Simulation summary

Compound, Space group, System, Functional, Remark, Result, expt.
GeSiC, Ima2, -, DFT-r2SCAN, -, heat of formation 0.60 eV/atom, -
ZrHf5Sc2N8, I4/mmm, -3% (110) biaxial strain, DFT-r2SCAN, -, out-of-plane strain normal to (110) 1.258 %, -
Al2Ti6O, Fm-3m, at the lattice parameters of Ti6In2O, DFT-PBEsol, -, B0 110 GPa, -
Au3B2, Imma, -, SG4, -, electronic density of states near the Fermi level (within about 0.2 eV) 0.337 states/eV per atom, -
SnO2, C2/m, -, DFT-PBEsol, -, "calculated direct gap Eg,dir 1.442 eV", "SnO2 (P42/mnm): band gap 3.6 eV (300 K, optical)"
In5La4S13, Pbam, -, DFT-PBEsol, -, heat of formation -1.34 eV/atom, -
AlLaO, P4/nmm, -, DFT-PBEsol, -, heat of formation -1.94 eV/atom, -
NiPd2Fe3, Imma, +0.8% (001) biaxial strain, DFT-r2SCAN, -, "electronic density of states near the Fermi level (within about 0.4 eV) 0.629 states/eV per atom; electron spin polarization in an energy window around EF -58.66 %; largest on-site spin moment 3.214 Bohr magnetons; total energy per atom referenced to zero strain 0.973 meV per atom; average in-plane normal stress (+ tensile, − compressive) 1.479 GPa", -
CdPt5Si, P4/mmm, -, DFT-PBEsol, -, stiffness matrix element C33 297.6 GPa; stiffness matrix element C44 66.98 GPa; Hill-averaged Poisson ratio 0.361; longitudinal acoustic velocity (polycrystalline average) 4.307 km s⁻¹; transverse elastic wave velocity in the polycrystal 2.010 km s⁻¹; Debye temperature ΘD from the average sound velocity 269.7 K, -
Cr2B, I4/mcm, -, WC, -, reflectance R at λ = 589 nm 60.25 %; real refractive index (589 nm) 3.687; Im(ñ) at 589 nm 3.891; real refractive index (193 nm) 1.287; Im(ñ) at 193 nm 2.395, -
WY6O12, R-3, +2% axial strain in the [0001] direction, optB88-vdW, -, calculated VBM–CBM gap 3.22 eV, -
MoTaHfS6, R3, -, MACE-MPA-0 (machine-learned potential), doubtful: it includes the strain energy of another functional's geometry, heat of formation -1.04 eV/atom, -
Ba4Ta2O9, P63/m, -, optPBE-vdW, -, V/N 18.1 Å^3/atom, volume 17.83 Å³/atom (diffraction)
Co2Ir3Mo, C2/m, -, DFT-PBEsol, -, cell length a 8.682 Å; unit cell dimension b 2.677 Å; c-axis length 7.448 Å; density 16.70 g/cm3; ⟨dNN⟩ 2.600 Å; conventional unit-cell parameter β 114.7 degrees, -
Mg2AuAlTe4, I-42m, on the lattice of Mg2AgAlTe4, MACE-MPA-0 (machine-learned potential), -, B0 39 GPa, -
TlSbSeTe, R3m, -, DFT-r2SCAN, doubtful: the gap is so narrow that the bands may be inverted, electron band mass 0.11 mₑ, -
2H delafossite AlAgO2, -, -, HSE06+BSE, -, median ħω of optical transitions 5.349 eV, -
Au3Ni5, Cmmm, -, DFT-PBEsol, -, heat of formation 0.11 eV/atom, -
C6H4ClNO, P21, +2% biaxial strain in the (100) plane, PBEsol+D3(BJ), -, calculated VBM–CBM gap 0.59 eV, -
ZrCuF6, I4/m, -, SevenNet-l3i5 (machine-learned potential), -, minimum optical phonon frequency ω_min at the Γ point (imaginary modes negative) -31.75 cm^-1, -
MnNi3Sc2Ge4, P-4m2, at the lattice parameters of Y2Ni3MnGe4, DFT-r2SCAN, -, electronic density of states near the Fermi level (within about 0.2 eV) 0.494 states/eV per atom; electron spin polarization in an energy window around EF 0.54 %; largest on-site spin moment 3.621 Bohr magnetons, -
ZnCdSe2, P3m1, -3.6% (0001) biaxial strain, PBEsol+D3(BJ), -, "calculated direct gap Eg,dir 0.565 eV", "unstrained ZnCdSe2 (alloy, F-43m): band gap 2.1 eV (experimental value quoted from Adachi's 2009 compilation)"
O2BrF, Cc, pressure: 3 GPa, DFT (LDA), -, calculated VBM–CBM gap 2.74 eV, -
FeSr2O3H, Immm, -, DFT-HSE06, -, V/N 13.2 Å^3/atom, -
NbReS3Se, P3m1, -, r2SCAN+rVV10, -, total magnetic moment per atom 0.16 μB per atom, -
TaPt2Ni, Pmmn, -, DFT-r2SCAN, -, V/N 14.5 Å^3/atom, -
C2HgN2Se2, C2/m, pressure: 2 GPa, DFT (LDA), -, hole conductivity effective mass (directional harmonic mean) 0.595 mₑ, -
Nb2V3Mo, R-3m, -2% biaxial strain in the (0001) plane, DFT-r2SCAN, -, V/N 15.3 Å^3/atom, -
Al2CoFe4, R-3m, -, MACE-MPA-0 (machine-learned potential), -, minimum optical phonon frequency ω_min at the Γ point (imaginary modes negative) 149.2 cm^-1, -
Ni2NpGe2, I4/mmm, -, rVV10, not the ground state, V/N 16.7 Å^3/atom, -
MoTiGe, Pnma, -, PET-OMAD-S (machine-learned potential), -, V/N 15.5 Å^3/atom, -
Mn7S2Te5, R3m, at the lattice parameters of Zn7S2Te5, DFT-PBEsol, -, electronic density of states near the Fermi level (within about 0.4 eV) 0.785 states/eV per atom; electron spin polarization in an energy window around EF -29.38 %; largest on-site spin moment 4.177 Bohr magnetons, -